Compound & Space group & Case & Functional & Remark & Result & experiment \\
\hline
NiPd2PtSi4 & Pm & +1.6% biaxial strain parallel to (100) & DFT-PBE & - & lattice constant a 5.444 Å; lattice constant b 3.544 Å; lattice constant c 6.107 Å; density 8.159 g/cm³; mean distance to the nearest neighbour 2.406 Å; shortest distance from Pt to its first shell of neighbours 2.487 Å & - \\
WHf4Si5 & R-3m & at 3 GPa & DFT (r2SCAN) & - & lattice constant a 3.703 Å; lattice constant c 45.28 Å; density 9.617 g/cm³; mean distance to the nearest neighbour 2.602 Å; shortest distance from Hf to its first shell of neighbours 2.648 Å; longest distance from Hf to its first shell of neighbours 2.654 Å & - \\
ZrHf2S6 & R-3 & +2% biaxial strain parallel to (0001) & PBE+D3(BJ) & - & lattice constant a 6.377 Å; lattice constant c 17.09 Å; density 5.303 g/cm³; mean distance to the nearest neighbour 2.553 Å; shortest distance from Zr to its first shell of neighbours 2.573 Å; longest distance from Zr to its first shell of neighbours 2.573 Å & - \\
Ir5FeTb2B2 & P4/mbm & - & DFT-PBE & - & lattice constant a 9.587 Å; lattice constant c 3.167 Å & - \\
RbPF6 & R-3 & - & DFT (r2SCAN) & doubtful: two programs disagree under PBEsol & lattice constant a 7.303 Å & - \\
EuGe2 & P6/mmm & +2% biaxial strain parallel to (0001) & DFT (LDA) & - & lattice constant a 4.367 Å; lattice constant c 3.978 Å; density 7.512 g/cm³; mean distance to the nearest neighbour 2.751 Å; shortest distance from Eu to its first shell of neighbours 3.211 Å; longest distance from Eu to its first shell of neighbours 3.211 Å & unstrained EuGe2 (hexagonal, EuGe2 type, P-3m1): density 6.67 g/cm³ (pycnometry) \\
ScGe2SbTe5 & P3m1 & -2% biaxial strain in the (0001) plane & rev-vdW-DF2 & - & lattice constant a 4.131 Å; lattice constant c 17.32 Å; density 6.163 g/cm³; mean distance to the nearest neighbour 2.912 Å; shortest distance from Sb to its first shell of neighbours 2.958 Å; longest distance from Sb to its first shell of neighbours 3.253 Å & - \\
AlCrTiC & P63mc & - & DFT-PBE & - & lattice constant a 2.943 Å; lattice constant c 13.21 Å; density 4.655 g/cm³; mean distance to the nearest neighbour 2.181 Å & - \\
InGaP2 & P3m1 & +0.8% biaxial strain in the (0001) plane & DFT-PBEsol & - & lattice constant a 4.018 Å; lattice constant c 6.570 Å; density 4.457 g/cm³; mean distance to the nearest neighbour 2.413 Å; shortest distance from Ga to its first shell of neighbours 2.359 Å; longest distance from Ga to its first shell of neighbours 2.430 Å & - \\
L12 InAg3 & - & - & DFT-PBE & - & lattice constant a 4.236 Å; density 9.576 g/cm³; mean distance to the nearest neighbour 2.995 Å & a = 4.144 Å (diffraction) \\
TiSiC2 & P63mc & - & DFT-PBE & - & lattice constant a 3.237 Å; lattice constant c 10.41 Å; density 3.515 g/cm³; mean distance to the nearest neighbour 1.925 Å; shortest distance from C to its first shell of neighbours 1.886 Å; longest distance from C to its first shell of neighbours 2.122 Å & - \\
Mo6WNb & Pmmm & uniaxial [100] strain of +3.6% & DFT-PBE & - & lattice constant a 3.293 Å; lattice constant b 6.309 Å; lattice constant c 6.310 Å; density 10.80 g/cm³; mean distance to the nearest neighbour 2.765 Å; shortest distance from W to its first shell of neighbours 2.774 Å & - \\
ZrSe3 & P21/m & - & r2SCAN+D3(BJ) & - & lattice constant a 5.426 Å; lattice constant b 3.759 Å; lattice constant c 9.474 Å; density 5.687 g/cm³; mean distance to the nearest neighbour 2.539 Å; β of the conventional cell 97.49 ° & a = 5.415, b = 3.753 Å (monoclinic quasi-1D ZrSe3, 300 K, powder XRD, on the paper's own axes) \\
TiZrPb2O6 & P4/mmm & - & DFT (r2SCAN) & - & lattice constant a 4.072 Å; lattice constant c 8.062 Å; density 8.066 g/cm³; mean distance to the nearest neighbour 2.149 Å; shortest distance from Pb to its first shell of neighbours 2.787 Å; longest distance from Pb to its first shell of neighbours 2.946 Å & - \\
cubic SrRuO3 & Pm-3m & - & DFT-PBE & not the ground state & lattice constant a 3.968 Å; density 6.292 g/cm³; mean distance to the nearest neighbour 2.148 Å & SrRuO3 (orthorhombic, Pnma): density 6.484 g/cm³ \\
VWSe2Te2 & - & 2D slab, uniaxial ε = +1.5% along the shortest lattice translation & DFT-PBEsol & - & lattice constant a 3.285 Å; lattice constant b 6.079 Å; mean distance to the nearest neighbour 2.571 Å; height between the outermost atoms 3.888 Å; shortest distance from W to its first shell of neighbours 2.495 Å; longest distance from W to its first shell of neighbours 2.793 Å & - \\
PtPdSi2 & Pmn21 & +1% biaxial strain in the (010) plane & DFT (r2SCAN) & - & lattice constant a 3.600 Å; lattice constant b 5.535 Å; lattice constant c 6.075 Å; density 9.815 g/cm³; mean distance to the nearest neighbour 2.424 Å; shortest distance from Pd to its first shell of neighbours 2.412 Å & - \\
RuCaO3 & Pnma & uniaxial [100] strain of -0.8% & DFT-PBEsol & - & lattice constant a 5.491 Å; lattice constant b 7.606 Å; lattice constant c 5.302 Å; density 5.674 g/cm³; mean distance to the nearest neighbour 2.036 Å; shortest distance from Ca to its first shell of neighbours 2.268 Å & RuCaO3 (Pnma): a = 5.528, b = 7.663, c = 5.359 Å (powder, X-ray diffraction, on the paper's own axes) \\
rhombohedral Bi2Se3 & - & - & PBE+D3(BJ) & - & lattice constant a 4.142 Å; lattice constant c 28.39 Å; density 7.733 g/cm³; mean distance to the nearest neighbour 2.904 Å & a = 4.133, c = 28.62 Å (paraguanajuatite, synthetic), density 7.66 g/cm³ (rhombohedral, 293 K) \\
SnSi4C5 & P3m1 & -2.4% biaxial strain parallel to (0001) & DFT-PBE & - & lattice constant a 3.121 Å; lattice constant c 13.23 Å; density 4.333 g/cm³; mean distance to the nearest neighbour 1.902 Å; shortest distance from Sn to its first shell of neighbours 2.046 Å; longest distance from Sn to its first shell of neighbours 2.201 Å & - \\
CuCo2BiO4 & C2/m & - & DFT-PBEsol & - & lattice constant a 12.76 Å; lattice constant b 2.930 Å; lattice constant c 4.839 Å; density 8.411 g/cm³; mean distance to the nearest neighbour 1.968 Å; β of the conventional cell 97.53 ° & - \\
SnGeTiSiO8 & I-4m2 & at 10 GPa & DFT-PBEsol & - & lattice constant a 6.263 Å; lattice constant c 6.265 Å; density 5.342 g/cm³; mean distance to the nearest neighbour 1.750 Å; mean distance from the Sn site to its 4 nearest neighbours 1.951 Å & - \\
HfN & P63/mmc & - & DFT-PBE & - & lattice constant a 3.150 Å; lattice constant c 5.439 Å; density 13.68 g/cm³; mean distance to the nearest neighbour 2.271 Å; shortest distance from Hf to its first shell of neighbours 2.271 Å; longest distance from Hf to its first shell of neighbours 2.271 Å & HfN (cubic, Fm-3m): density 13.94 g/cm³ (theoretical (X-ray) density) \\
MoWS2Se2 & P-6m2 & -4.5% biaxial strain parallel to (0001) & PBE+D3(BJ) & - & lattice constant a 3.067 Å; lattice constant c 12.67 Å; density 8.077 g/cm³; mean distance to the nearest neighbour 2.443 Å; shortest distance from S to its first shell of neighbours 2.392 Å; longest distance from S to its first shell of neighbours 2.392 Å & - \\
VAlAs2Br2 & I-4m2 & +1% biaxial strain parallel to (001) & DFT-PBEsol & doubtful & lattice constant a 5.019 Å; lattice constant c 10.63 Å; density 4.804 g/cm³; mean distance to the nearest neighbour 2.512 Å; shortest distance from V to its first shell of neighbours 2.512 Å; longest distance from V to its first shell of neighbours 2.556 Å & - \\
SnHfS3 & Pnma & -1% uniaxial strain along [010] & DFT-PBEsol & - & lattice constant a 9.160 Å; lattice constant b 3.630 Å; lattice constant c 13.70 Å; density 5.735 g/cm³; mean distance to the nearest neighbour 2.536 Å; shortest distance from Hf to its first shell of neighbours 2.507 Å & SnHfS3 (Pnma): a = 9.139, b = 3.694, c = 13.875 Å (diffraction, on the paper's own axes); unstrained SnHfS3 (orthorhombic, Pnma): density 5.578 g/cm³ (calculated from X-ray cell) \\
L10 FeNi & P4/mmm & +1.2% biaxial strain parallel to (001) & DFT-PBEsol & - & lattice constant a 2.506 Å; lattice constant c 3.500 Å; density 8.655 g/cm³; mean distance to the nearest neighbour 2.490 Å; shortest distance from Ni to its first shell of neighbours 2.490 Å; longest distance from Ni to its first shell of neighbours 2.506 Å & unstrained FeNi (tetrataenite, P4/mmm): a = 2.533, c = 3.582 Å (X-ray diffraction), density 8.28 g/cm³ \\
WMoTe4 & P-6m2 & - & rev-vdW-DF2 & - & lattice constant a 3.549 Å; lattice constant c 14.11 Å; density 8.524 g/cm³; mean distance to the nearest neighbour 2.741 Å & - \\
SnGe & Pmna & -0.5% biaxial strain parallel to (001) & DFT (r2SCAN) & - & lattice constant a 4.293 Å; lattice constant b 8.675 Å; lattice constant c 6.125 Å; density 5.572 g/cm³; mean distance to the nearest neighbour 2.565 Å; shortest distance from Sn to its first shell of neighbours 2.648 Å & - \\
BiLa2Sb3 & Aem2 & -1% biaxial strain parallel to (001) & DFT-PBEsol & - & lattice constant a 17.80 Å; lattice constant b 6.319 Å; lattice constant c 6.305 Å; density 7.982 g/cm³; mean distance to the nearest neighbour 3.107 Å; shortest distance from La to its first shell of neighbours 3.226 Å & - \\
alpha-BeCl2 & Ibam & - & r2SCAN+D3(BJ) & - & lattice constant a 5.144 Å; lattice constant b 9.684 Å; lattice constant c 5.201 Å; density 2.049 g/cm³; mean distance to the nearest neighbour 2.026 Å; shortest distance from Be to another atom 2.026 Å & a = 5.285, b = 9.807, c = 5.227 Å (diffraction, on the paper's own axes), density 1.9 g/cm³ (orthorhombic) \\
In2SeS & Pm & -1.2% biaxial strain parallel to (001) & PBE+D3(BJ) & - & lattice constant a 6.769 Å; lattice constant b 3.912 Å; lattice constant c 16.68 Å; density 5.166 g/cm³; mean distance to the nearest neighbour 2.573 Å; shortest distance from S to its first shell of neighbours 2.530 Å & - \\